| formula | space group | system | functional | remark | result | experiment |
|---|---|---|---|---|---|---|
| MnGa | - | (101) film, about 9 Å thick ({111} on the underlying cubic axes), with Sn for the outermost Ga | PBE | - | density of states within about 0.2 eV of the Fermi level 0.626 states/eV per atom; spin polarisation near the Fermi level -15.53 %; largest spin moment on one atom 2.610 μB | - |
| ordered AlAs$_{0.5}$Sb$_{0.5}$ | P$\bar{4}$m2, No. 115 | neutral vacant Al site ($\mathrm{Va_{Al}}$) (next to 2 As and 2 Sb), 32-atom cell, from the pure elements | PET-OMat-S (machine-learned potential) | - | formation energy 2.9 eV | - |
| KSbS$_{2}$ | C2/c, No. 15 | - | PBE0@PBE | - | calculated band gap 3.0 eV | band gap = 1.67 eV (polycrystal, 300 K, database entry flagged as not calculated) |
| nickel(II) chromate (NiCrO$_{4}$) | C2/m, No. 12 | 2D form, 1 layer | LDA | - | work function 7.3 eV | - |
| body-centered cubic gold | - | Cd at a substitutional site ($\mathrm{Cd_{Au}}$), 1 in 32 | PBE | - | lattice constant a 3.308 Å; mean distance from the doped site to its 8 nearest neighbours 2.884 Å; change in volume per atom 0.459 % | - |
| TiGeO$_{4}$ | Cmmm, No. 65 | neutral vacant Ti site ($\mathrm{Va_{Ti}}$), 24-atom cell | LDA | doubtful: the moment doesn't fit the electron count, so bands are partly filled on this k-mesh | net spin moment of the cell 2.995 μB; largest spin moment on one atom 0.413 μB | - |
| ScGe2SbSe5 | P3m1 | sheet, 1 layer | rev-vdW-DF2 | - | formation energy -0.6 eV per atom | - |
| hexagonal tungstia | P6/mmm, No. 191 | (11$\bar{2}$0) surface plane, 8.6 Å film | PBEsol | - | calculated smallest direct gap 0.767 eV | bulk WO3 (P21/c): smallest direct gap = 3.5 eV (direct optical gap, photoelectrochemical) |
| Ga2PAs | P3m1 | (11-20) surface, 5.9 Å film | MACE-MPA-0 (machine-learned potential) | - | surface energy 0.6 J/m² | - |
| hcp rhenium | - | Fe at a substitutional site ($\mathrm{Fe_{Re}}$), 1 in 36 | r²SCAN | - | density of states within about 0.4 eV of the Fermi level 0.786 states/eV per atom | - |
| Mg$_{2}$ZnO$_{3}$ | Immm, No. 71 | (010) surface plane, 8.6 Å film | PBE | - | electron affinity 2.6 eV | - |
| CrTiN$_{2}$ | P4/mmm, No. 123 | (110) surface plane, 8.3 Å film | PBEsol | - | density of states within about 0.2 eV of the Fermi level 0.447 states/eV per atom; spin polarisation near the Fermi level 27.46 %; largest spin moment on one atom 2.555 μB | - |
| TiSn3S7Se | Cm | neutral Sn vacancy (next to 6 S), 24-atom cell, from the pure elements | PBEsol | - | formation energy 2.0 eV | - |
| Na2MgSn | P63/mmc | (10-10) surface, 13.0 Å film | PET-OMAD-S (machine-learned potential) | - | surface energy 0.8 J/m² | - |
| InGaPSb | P3m1 | (11-20) surface, 4.2 Å film | LDA | - | ionization potential 5.3 eV | - |
| Co$_{3}$Si$_{2}$ | P$\bar{6}$m2, No. 187 | (11$\bar{2}$0) surface plane, 5.6 Å film | PBEsol | - | work function 5.1 eV | - |
| Mg$_{3}$SSe$_{2}$ | P3m1, No. 156 | (11$\bar{2}$0) surface plane, 8.3 Å film | LDA | doubtful: it includes the strain energy of another functional's geometry | surface energy 0.6 J/m² | - |
| CaGeSi | R3m, No. 160 | (11$\bar{2}$0) surface plane, 3.9 Å film | PBE | - | surface energy 0.8 J/m² | - |
| Pt4Se7Te | Cm | sheet, 1 layer | PBE+D3(BJ) | - | mean distance to the nearest neighbour 2.531 Å; height between the outermost atoms 7.763 Å; lattice constant a 3.773 Å; lattice constant b 6.529 Å | - |
| MgCu2-type SrAl$_{2}$ | - | neutral Al interstitial ($\mathrm{Al_{i}}$), 24-atom cell | PBEsol | - | density of states within about 0.4 eV of the Fermi level 0.435 states/eV per atom | - |
| trirutile-type magnesium ditantalate | - | - | MS2 | - | calculated band gap 3.1 eV | band gap = 4.28 eV (absorption edge in optical transmission) |
| germanium(IV) selenide (GeSe$_{2}$) | - | Zr replacing Ge ($\mathrm{Zr_{Ge}}$) in a sheet, 1 in 12 | PET-OMAD-S (machine-learned potential) | - | substitution energy -2.7 eV | - |
| RuCoNiSi6 | Imm2 | (100) surface, 7.6 Å film | PBE | - | mean distance to the nearest neighbour 2.330 Å; distance between the film's outermost nuclei 5.919 Å; shortest distance between two atoms 2.305 Å | - |
| PdPtGe$_{2}$ | Pmn2$_{1}$, No. 31 | (100) surface plane, 7.3 Å film | PBEsol | - | surface energy 1.4 J/m² | - |